DFT results

formula & space group & case & functional & remark & result & expt. \\
\hline
γ-Si$_{3}$N$_{4}$ & - & - & WC & - & atomic volume 8.3 Å³/atom & Si3N4 (P63/m): volume = 10.39 Å³/atom (150 K, diffraction) \\
β-Sn$_{3}$N$_{4}$ & - & - & PBE & doubtful: it includes the strain energy of another functional's geometry & ΔE$_{f}$ 0.44 eV/atom & - \\
SnSrO$_{2}$ & P4mm & - & optB88-vdW & without LO-TO splitting & top zone-centre optical mode 353 1/cm & - \\
AgSbSeTe & P3m1 & - & MACE-MPA-0 (machine-learned potential) & - & frequency of the lowest Γ-point optical mode (negative values denote imaginary frequencies) 44.77 1/cm & - \\
SnZr$_{2}$Hf$_{2}$S$_{10}$ & R$\bar{3}$m & - & MACE-MPA-0 (machine-learned potential) & - & G$_{VRH}$ 29.41 GPa; Young's modulus E in the Hill approximation 74.74 GPa; C$_{11}$ 185.9 GPa; C$_{12}$ 71.15 GPa; C$_{13}$ 40.91 GPa; C$_{33}$ 31.08 GPa & - \\
B1 InN & - & starting from the Cmcm structure & GFN1-xTB (tight binding) & - & atomic volume 14.3 Å³/atom & InN (P63mc): volume = 15.39 Å³/atom (diffraction) \\
NbSe$_{2}$ & - & nanosheet, +1.2% equibiaxial in-plane strain & SevenNet-0 (machine-learned potential) & without LO-TO splitting & top zone-centre optical mode 266 1/cm & - \\
ordered CdS$_{0.5}$Se$_{0.5}$ & R$\bar{3}$m & - & PBEsol & - & ΔE$_{f}$ -0.50 eV/atom & - \\
Pb2BiNbO6 & Pmm2 & - & B3LYP & - & calculated bandgap 2.79 eV & - \\
Ag$_{2}$SrSi$_{2}$ & I4/mmm & - & LDA & - & density of states within about 0.2 eV of the Fermi energy 0.283 states/eV per atom & - \\
ordered Ga$_{0.4}$Al$_{0.6}$P & Imm2 & - & PBEsol & - & ΔE$_{f}$ -0.50 eV/atom & - \\
AlGaP2 & P4/mmm & - & PBE+D3 & - & density of states within about 0.2 eV of the Fermi energy 0.491 states/eV per atom; average band velocity magnitude at E$_{F}$ 5.939 10⁵ m/s & - \\
wurtzite ZnS & P63mc & - & GLLB-SC & - & calculated lowest direct bandgap 3.813 eV & band gap = 3.91 eV (2H, 2 K, gap at Gamma) \\
SnZnBr$_{6}$ & - & nanosheet, +1% equibiaxial in-plane strain & PW91 & - & IP 7.27 eV & - \\
AlPtMo$_{6}$ & Pm$\bar{3}$ & - & PBEsol & - & frequency of the lowest Γ-point optical mode (negative values denote imaginary frequencies) 126.2 1/cm & - \\
GaP & R$\bar{3}$m & - & HSE06@PBE & - & calculated lowest direct bandgap 1.863 eV & GaP (phase not stated): smallest direct gap = 2.77 eV (4 K) \\